Calculated properties

## rutile titanium dioxide (P4₂/mnm, tetragonal), biaxial ε∥ = -2%, (001) plane
Buckingham (force field) results
average volume per atom: 9.9 Å³/atom
observed: unstrained TiO2 (P42/mnm): volume 10.39 Å³/atom (300 K, diffraction)

## CaCoO₃ (Pm-3m, cubic), under an applied pressure of 8 GPa
MACE-MPA-0 (machine-learned potential) results
average volume per atom: 10.3 Å³/atom

## Ag₃Cu₃Sn₂ (Pmm2, orthorhombic), under an applied pressure of 5 GPa
AM05 results
average volume per atom: 15.7 Å³/atom

## Ga₄PAs₃ (P3m1, trigonal), under an applied pressure of 1.5 GPa
DFT-PBE results
average volume per atom: 22.5 Å³/atom

## Cr₃InN (Pm-3m, cubic)
DFT-r2SCAN results
average volume per atom: 11.8 Å³/atom

## KCaZrTaO6 (F-43m), at 4 GPa
DFT-PBEsol results
average volume per atom: 13.0 Å³/atom

## Sr₂ZrGeS₆ (P-3m1, trigonal)
SevenNet-0 (machine-learned potential) results
average volume per atom: 24.2 Å³/atom

## WMo3N4 (C2/m), -3% uniaxial strain along [010]
PET-OMat-S (machine-learned potential) results
average volume per atom: 9.9 Å³/atom

## GaBNP (P3m1, trigonal)
DFT-PBEsol results
average volume per atom: 11.7 Å³/atom

## LuAu₂B₂C (I4/mmm, tetragonal)
DFT-PBEsol results
average volume per atom: 13.3 Å³/atom

## SrTa₂V₂O₁₁ (R-3m, rhombohedral)
PBE+U results
average volume per atom: 15.6 Å³/atom

## ScMg₂TaO₆ (Fm-3m, cubic)
MACE-MPA-0 (machine-learned potential) results
average volume per atom: 13.0 Å³/atom

## orthorhombic gadolinium scandate, -0.8% axial strain in the [010] direction
rigid-ion Morse (force field) results
average volume per atom: 12.6 Å³/atom
observed: unstrained GdScO3 (Pnma): volume 12.47 Å³/atom (diffraction)

## WC-type niobium nitride
DFT-PBEsol results
average volume per atom: 10.6 Å³/atom
observed: volume 10.44 Å³/atom (diffraction)

## LiAgIn2Se4 (I-4)
DFT (LDA) results
average volume per atom: 25.5 Å³/atom

## AlGaO₃ (R3c, rhombohedral), biaxial ε∥ = +2.4%, (0001) plane
SevenNet-l3i5 (machine-learned potential) results
average volume per atom: 9.7 Å³/atom

## K2PdAgF6 (Fm-3m)
vdW-DF-cx results
average volume per atom: 15.9 Å³/atom

## PbMn₃Cr₄O₁₂ (Im-3, cubic)
PBE+U results
average volume per atom: 10.6 Å³/atom

## BaSrTi2O6 (P4/mmm)
rigid-ion Morse (force field) results
average volume per atom: 12.4 Å³/atom

## CuPt-type InGaAs₂, biaxial ε∥ = +3.6%, (0001) plane
DFT-PBE results
average volume per atom: 28.5 Å³/atom

## Ge₅Sn₃ (Pm, monoclinic)
DFT-PBEsol results
average volume per atom: 27.0 Å³/atom

## AlNbO₄ (aluminum niobate) (P-4m2, tetragonal)
MACE-MPA-0 (machine-learned potential) results
average volume per atom: 10.2 Å³/atom

## InGa₄AlP₆ (R3, rhombohedral), biaxial ε∥ = +2%, (0001) plane
GFN1-xTB (tight binding) results
average volume per atom: 23.4 Å³/atom

## Ge₄Sn₂S₄TeSe (Amm2, orthorhombic)
PET-OMAD-S (machine-learned potential) results
average volume per atom: 22.5 Å³/atom

## CuAl (Fd-3m, cubic)
MACE-MPA-0 (machine-learned potential) results
average volume per atom: 13.7 Å³/atom
observed: CuAl (C2/m): volume 14.03 Å³/atom (diffraction)

## ZrSnSSe₃ (P3m1, trigonal), biaxial ε∥ = -2.4%, (0001) plane
SevenNet-l3i5+D3(BJ) (machine-learned potential) results
average volume per atom: 24.0 Å³/atom

## HfZrN2 (P-3m1)
MACE-MPA-0 (machine-learned potential) results
average volume per atom: 12.0 Å³/atom

## Hf₃TiC₄ (Pmmm, orthorhombic)
DFT-r2SCAN results
average volume per atom: 11.9 Å³/atom

## Cs2Se (P63/mmc)
PET-MAD-S 1.6 (machine-learned potential) results
average volume per atom: 41.0 Å³/atom

## LaNi2Ge2 (I4/mmm)
CHGNet 0.3.0 (machine-learned potential) results
average volume per atom: 17.5 Å³/atom

## Cu (Fm-3m)
DFT-PBEsol results
average volume per atom: 11.4 Å³/atom
observed: volume 11.81 Å³/atom (diffraction)

## Ga₄TeSe₃ (P3m1, trigonal)
PET-OMAD-S+D3(BJ) (machine-learned potential) results
average volume per atom: 24.2 Å³/atom